DFT results

LiNi2P2 (space group I4/mmm, tetragonal), +1.5% biaxial strain in the (001) plane
functional: DFT-PBEsol
volume per atom: 12.9 Å³/atom
lab value: unstrained LiNi2P2 (I4/mmm): volume 13.04 Å³/atom (diffraction)

TiNH (space group F-43m, cubic)
functional: BLYP
formation energy per atom: -1.04 eV atom⁻¹

Ag2GaBSSe3 (space group P1)
functional: DFT-PBEsol
volume per atom: 20.4 Å³/atom

Ca3PBrI2 (space group Pm, monoclinic)
functional: MACE-MPA-0+D3(BJ) (machine-learned potential)
formation energy per atom: -1.65 eV atom⁻¹

In5AlP6 (space group P3m1, trigonal)
functional: GFN1-xTB (tight binding)
bulk modulus: 68 GPa

LaGd2Al3Te6 (space group P1, triclinic)
functional: MACE-MPA-0 (machine-learned potential)
formation energy per atom: -0.97 eV atom⁻¹

LaFClI (space group R3m, rhombohedral)
functional: HISS
calculated energy gap: 4.46 eV

Nb3W2Mo (space group P2/m, monoclinic), +0.75% uniaxial strain along [001]
functional: DFT-r2SCAN
calculated energy gap: 0.00 eV